crystal	symmetry	case	theory	result	measured
rhombohedral graphite (C)	R-3m	started as R-3m (form 2)	rev-vdW-DF2	elastic constant C44 5.12 GPa; energy relative to the R-3m (form 1) structure -5.50 meV/atom; Poisson's ratio (Hill average) 0.206	C (diamond, Fd-3m): Poisson's ratio 0.07 (CVD)
Hg4CdSeTe4	I-4	-	SevenNet-l3i5 (machine-learned potential)	elastic constant C44 17.74 GPa; Poisson's ratio (Hill average) 0.347; longitudinal speed of sound in a polycrystal 2.696 km/s; transverse speed of sound in a polycrystal 1.306 km/s; elastic Debye temperature 132.8 K	-
Sr3MgO4	P4/mmm	-	SevenNet-0 (machine-learned potential)	elastic constant C44 52.12 GPa; Poisson's ratio (Hill average) 0.241; longitudinal speed of sound in a polycrystal 5.853 km/s; transverse speed of sound in a polycrystal 3.421 km/s; elastic Debye temperature 448.1 K	-
Cd3Hg3Se2Te4	P3m1	-	PET-MAD-S 1.6 (machine-learned potential)	elastic constant C44 11.49 GPa; Poisson's ratio (Hill average) 0.356; longitudinal speed of sound in a polycrystal 2.944 km/s; transverse speed of sound in a polycrystal 1.391 km/s; elastic Debye temperature 145.0 K	-
NbP	I41md	-	r2SCAN	elastic constant C44 107.1 GPa; Poisson's ratio (Hill average) 0.258; longitudinal speed of sound in a polycrystal 7.317 km/s; transverse speed of sound in a polycrystal 4.179 km/s; elastic Debye temperature 549.4 K	C44 109 GPa (tetragonal non-centrosymmetric, single crystal, 77 K, ultrasound pulse-echo)
β-Sn3N4	-	-	MACE-MPA-0+D3(BJ) (machine-learned potential)	elastic constant C44 26.59 GPa; Poisson's ratio (Hill average) 0.381; Vickers hardness (empirical estimate) 5.456 GPa; longitudinal speed of sound in a polycrystal 5.676 km/s; transverse speed of sound in a polycrystal 2.490 km/s; elastic Debye temperature 327.0 K	Sn3N4 (γ, spinel, Fd-3m): Vickers hardness 11 GPa
In7P6As	R3m	-	PET-OMat-S (machine-learned potential)	elastic constant C44 26.18 GPa; Poisson's ratio (Hill average) 0.275; Vickers hardness (empirical estimate) 4.525 GPa; longitudinal speed of sound in a polycrystal 4.537 km/s; transverse speed of sound in a polycrystal 2.526 km/s; elastic Debye temperature 279.6 K	-
Ti2Ta	P3m1	-	EAM (force field)	elastic constant C44 37.10 GPa	-
GeSi3	P-4m2	-	GFN1-xTB (tight binding)	elastic constant C44 52.22 GPa; Poisson's ratio (Hill average) 0.275; Vickers hardness (empirical estimate) 6.485 GPa; longitudinal speed of sound in a polycrystal 6.920 km/s; transverse speed of sound in a polycrystal 3.857 km/s; elastic Debye temperature 452.5 K	-
Cu2AsF	P-4m2	-	revPBE	elastic constant C44 -0.65 GPa	-
Ga3P2Sb	P3m1	-	PBEsol	elastic constant C44 36.14 GPa; Poisson's ratio (Hill average) 0.262; Vickers hardness (empirical estimate) 5.865 GPa; longitudinal speed of sound in a polycrystal 5.024 km/s; transverse speed of sound in a polycrystal 2.853 km/s; elastic Debye temperature 333.1 K	-
ZnHgSTe	R3m	-	PET-OMAD-S (machine-learned potential)	elastic constant C44 14.64 GPa; Poisson's ratio (Hill average) 0.341; longitudinal speed of sound in a polycrystal 3.414 km/s; transverse speed of sound in a polycrystal 1.676 km/s; elastic Debye temperature 187.9 K	-
In2AlAs3	P3m1	-	vdW-DF2	elastic constant C44 21.95 GPa; Poisson's ratio (Hill average) 0.256; Vickers hardness (empirical estimate) 3.730 GPa; longitudinal speed of sound in a polycrystal 4.122 km/s; transverse speed of sound in a polycrystal 2.362 km/s; elastic Debye temperature 251.2 K	-
Mg3Sb2	P-3m1	on the lattice of Mg3Bi2	PBEsol+SOC	elastic constant C44 9.16 GPa; Poisson's ratio (Hill average) 0.357; longitudinal speed of sound in a polycrystal 3.473 km/s; transverse speed of sound in a polycrystal 1.639 km/s; elastic Debye temperature 181.5 K	unstrained Mg3Sb2 (P-3m1): longitudinal speed of sound 3.79 km/s, transverse speed of sound 1.98 km/s, Debye temperature 241 K (single crystal, calorimetric, T^3 term of low-temperature heat capacity)
Hg3S2Se	R3	-	PET-MAD-S 1.6+D3(BJ) (machine-learned potential)	elastic constant C44 9.78 GPa; Poisson's ratio (Hill average) 0.395; longitudinal speed of sound in a polycrystal 3.004 km/s; transverse speed of sound in a polycrystal 1.252 km/s; elastic Debye temperature 140.8 K	-
Ta2VOs	Fm-3m	-	PBE	elastic constant C44 86.43 GPa; Poisson's ratio (Hill average) 0.325; longitudinal speed of sound in a polycrystal 4.899 km/s; transverse speed of sound in a polycrystal 2.493 km/s; elastic Debye temperature 331.0 K	-
Sn2CGe	P3m1	-	MACE-MPA-0 (machine-learned potential)	elastic constant C44 22.97 GPa; Poisson's ratio (Hill average) 0.337; Vickers hardness (empirical estimate) 3.607 GPa; longitudinal speed of sound in a polycrystal 4.016 km/s; transverse speed of sound in a polycrystal 1.990 km/s; elastic Debye temperature 236.7 K	-
GaAlAs2	P3m1	-	PET-OMat-S (machine-learned potential)	elastic constant C44 33.33 GPa; Poisson's ratio (Hill average) 0.242; Vickers hardness (empirical estimate) 5.947 GPa; longitudinal speed of sound in a polycrystal 5.171 km/s; transverse speed of sound in a polycrystal 3.018 km/s; elastic Debye temperature 347.1 K	-
fluorite-type LuH2	Fm-3m	-	PBE	elastic constant C44 77.62 GPa; Poisson's ratio (Hill average) 0.223; longitudinal speed of sound in a polycrystal 4.344 km/s; transverse speed of sound in a polycrystal 2.593 km/s; elastic Debye temperature 389.9 K	Debye temperature 361 K
LiCuCl2	P4/mmm	-	SevenNet-l3i5 (machine-learned potential)	elastic constant C44 21.51 GPa	-
wurtzite BeSe	-	-	SevenNet-0 (machine-learned potential)	elastic constant C44 33.56 GPa	-
InGaTe2	R3m	-	PBE+D3(BJ)	elastic constant C44 12.51 GPa; Poisson's ratio (Hill average) 0.240	-
Cd2Mg2ZnTe5	R3m	-	SevenNet-0 (machine-learned potential)	elastic constant C44 10.16 GPa; Poisson's ratio (Hill average) 0.358; longitudinal speed of sound in a polycrystal 3.307 km/s; transverse speed of sound in a polycrystal 1.554 km/s; elastic Debye temperature 160.5 K	-
SrMg2Bi2	P-3m1	on the lattice of CaMg2Bi2	PET-OMat-S (machine-learned potential)	elastic constant C44 25.56 GPa; Poisson's ratio (Hill average) 0.280; longitudinal speed of sound in a polycrystal 3.544 km/s; transverse speed of sound in a polycrystal 1.960 km/s; elastic Debye temperature 207.3 K	-